First-principles data

tetragonal TiP2 (space group I4/mcm, tetragonal) was studied in r2SCAN meta-GGA, where its formation energy per atom equals -0.84 eV/atom.
cubic HeY8N8 (space group F-43m, cubic) (nonmagnetic calculation) was studied in r2SCAN meta-GGA, where its formation energy per atom equals -1.71 eV/atom.
In the lab, Bi2O3 (P21/c) shows a formation enthalpy of -570.7 kJ/mol (298 K, Kubaschewski thermochemical tables). Bi2O3 (space group Pa-3) was studied in r2SCAN+rVV10, where its formation energy per atom equals -1.30 eV/atom.
Within r2SCAN+rVV10, orthorhombic HgCdTeSe (space group I2_12_12_1, orthorhombic) is found to have a formation energy per atom of -0.40 eV/atom.
In the lab, AuZn3 (Pm-3n) shows a formation enthalpy of -93.8 kJ/mol (298 K). γ2-AuZn3 was studied in r2SCAN meta-GGA, where its formation energy per atom equals -0.18 eV/atom.
Ag8In7CmTe12Se4 (space group P1) was studied in r2SCAN+rVV10, where its formation energy per atom equals -0.41 eV/atom.
triclinic Fe12VO4(PO4)7 (space group P1, triclinic) was studied in r2SCAN+U, where its formation energy per atom equals -2.13 eV/atom.
orthorhombic PdSe2 was studied in r2SCAN+rVV10, where its formation energy per atom equals -0.31 eV/atom.
Ba2BeIn2Se6 (space group Cc) was studied in r2SCAN+rVV10, where its formation energy per atom equals -1.29 eV/atom.
Measurements on AuAl (phase not stated) find a formation enthalpy of -77.4 kJ/mol (assumed ordered). orthorhombic AuAl (space group Pnma, orthorhombic) was studied in r2SCAN meta-GGA, where its formation energy per atom equals -0.40 eV/atom.
Experiment gives VO (face-centred cubic, NaCl type, Fm-3m) a formation enthalpy of -432 kJ/mol, or -2.24 eV/atom (298 K). VO (space group Pm-3m) was studied in r2SCAN meta-GGA, where its formation energy per atom equals -2.20 eV/atom.
Measurements on YIr2 (Fd-3m) find a formation enthalpy of -178.2 kJ/mol (powder, direct synthesis calorimetry at 1473 K). hexagonal YIr2 (space group P6_3/mmc, hexagonal) was studied in r2SCAN meta-GGA, where its formation energy per atom equals -0.88 eV/atom.
monoclinic Tm3AlO6 (space group P2_1/c, monoclinic) was studied in r2SCAN meta-GGA, where its formation energy per atom equals -3.75 eV/atom.
Within r2SCAN meta-GGA, monoclinic Ca2HfZrN4 (space group P2/m, monoclinic) is found to have a formation energy per atom of -1.79 eV/atom.
Within r2SCAN+U, monoclinic Sc2WO6 (space group P2/c, monoclinic) is found to have a formation energy per atom of -3.20 eV/atom.
Within DFT (PBEsol), Ba4Zn2O (space group P4/nmm) is found to have a formation energy per atom of -0.80 eV/atom.